{"formula": "AgPbSbS3", "sg": "P2_1/c", "xc": "HSE06", "calculated band gap [eV]": 1.30, "measured": "band gap 1.5 eV (freieslebenite)"}
{"formula": "C12H22N4O2", "sg": "Fdd2", "xc": "r²SCAN+rVV10", "field gradient Vzz (O) [×10²¹ V/m²]": -12.7, "field gradient's asymmetry (O)": 0.46, "quadrupole coupling size (O) [MHz]": 7.86, "highest NQR line (O) [MHz]": 2.27}
{"formula": "NiCo2IrSe8", "sg": "P2/m", "xc": "r2SCAN", "magnetic moment [μB per atom]": 0.10}
{"formula": "ZrNb2Ga4", "sg": "I4/mmm", "xc": "r2SCAN", "wavelength (dip in reflectance) [nm]": 550, "reflectance (dip in reflectance) [%]": 45}
{"formula": "Cs3Ag2HP4O14", "sg": "P-1", "xc": "r²SCAN shifted to the HSE06 gap", "calculated onset above band gap [eV]": 0.00, "onset of direct absorption at 10 per μm [eV]": 2.41, "direct absorption at 589 nm [per μm]": 0.00, "efficiency of an ideal solar cell 0.5 μm thick by direct absorption [%]": 11.2}
{"formula": "NaLi5Br6", "sg": "C2/m", "xc": "r²SCAN shifted to the HSE06 gap", "refractive index at long wavelengths": 1.79, "electronic permittivity": 3.21, "refractive index at 589 nm": 1.82, "birefringence at long wavelengths": 0.000, "birefringence at 589 nm": 0.000, "Abbe number": 37}
{"formula": "perovskite LaZrO2N", "xc": "HSE06", "calculated band gap [eV]": 2.84, "measured": "band gap 2.8 eV"}
{"formula": "Ag5Au5Zn2", "sg": "C2/m", "xc": "r2SCAN", "interband ε2 (3 eV)": 5.2, "interband ε2 (5 eV)": 4.1}
{"formula": "LaH2At", "sg": "Pmmn", "xc": "r2SCAN", "mean Bader charge (La) [e]": 1.85, "mean Bader charge (H) [e]": -0.63, "mean Bader charge (At) [e]": -0.60}
{"formula": "Ba3In2", "sg": "I4/mmm", "xc": "r2SCAN", "states at the Fermi level per eV per atom of its element (Ba 5d)": 0.35, "states at the Fermi level per eV per atom of its element (In 5s)": 0.040, "states at the Fermi level per eV per atom of its element (In 5p)": 0.38}
{"formula": "MgCrF6", "sg": "P312", "xc": "r²SCAN+U", "electron mass (in the ab plane) [m_e]": 14}
{"formula": "Ag4TiTe4", "sg": "I-42m", "xc": "r²SCAN+rVV10", "distance to the next valence band [eV]": 0.02}
{"formula": "ordered ZrAsSe0.5S0.5", "sg": "Imm2", "xc": "r2SCAN", "wavelength (dip in reflectance) [nm]": 450, "reflectance (dip in reflectance) [%]": 41}
{"formula": "BaSr2CaS4", "sg": "P2/m", "xc": "r²SCAN+rVV10", "bulk over shear modulus": 1.58, "longitudinal sound speed [km/s]": 5.22, "transverse sound speed [km/s]": 3.06, "mean sound speed [km/s]": 3.39, "Debye temperature [K]": 334, "minimum lattice thermal conductivity [W/(m K)]": 0.69}
{"formula": "MgCuAl", "sg": "Fmmm", "xc": "r2SCAN", "reflectance (450 nm) [%]": 74, "reflectance (550 nm) [%]": 74, "reflectance (633 nm) [%]": 71, "reflectance (650 nm) [%]": 70}
{"formula": "blödite-type Na2Co(SO4)2·4H2O", "xc": "r²SCAN+U", "shear modulus [GPa]": 21.7, "Young's modulus [GPa]": 54.8, "Poisson ratio": 0.26, "density [g/cm³]": 2.50, "hydrostatic bulk modulus [GPa]": 38.4, "universal anisotropy index": 0.25}